Simulation summary

As measured, Ag (Fm-3m) has a band gap of 0 eV (a metal, no gap). Calculations on Ag (Fm-3m) with DFT (r2SCAN) yield a calculated energy gap of 0.00 eV.
Calculations on GaZnMg (I4mm) with hybrid DFT (HSE06) yield a calculated energy gap of 0.00 eV.
With HISS, we obtain for Cd₃BeS₂Te₂ (R3m) a calculated energy gap of 1.34 eV.
With HSEsol, we obtain for NbZr₅C₅ (C2/m) (uniaxially strained by +0.75% along [001]) a calculated energy gap of 0.00 eV.
Calculations on SbGaO₃ (R3m) with hybrid DFT (HSE06) yield a calculated energy gap of 3.98 eV.
With MVS, we obtain for Ga₄ZnAu₃Sr₂ (P4̄m2) a calculated energy gap of 0.00 eV.
Measurements on SiSe2 (phase not stated) find a band gap of 2.4 eV. With HSE06+D3, we obtain for silicon diselenide (P3̄m1) a calculated energy gap of 1.13 eV.
Experiment gives TaBiBa2O6 (R-3) a band gap of 3.2 eV (film, 40 nm, optical absorption). Calculations on cubic TaBiBa₂O₆ (Fm3̄m) (under an applied pressure of 10 GPa) with revTPSS yield a calculated energy gap of 2.32 eV.
With rSCAN, we obtain for CrGaB2O6 (R-3) a calculated energy gap of 3.17 eV.
Calculations on Sc₄Y₃GdO₁₂ (Pm) with HISS yield a calculated energy gap of 7.26 eV.
Measurements on unstrained Nb5Li2K3O15 (P4bm) find a band gap of 3.2 eV (298 K). Calculations on tetragonal tungsten bronze Nb₅Li₂K₃O₁₅ (P4/mbm) (+3% (110) biaxial strain) with OFR2 yield a calculated energy gap of 1.67 eV.
Calculations on V2Se5 (Pmmn) with HISS yield a calculated energy gap of 1.22 eV.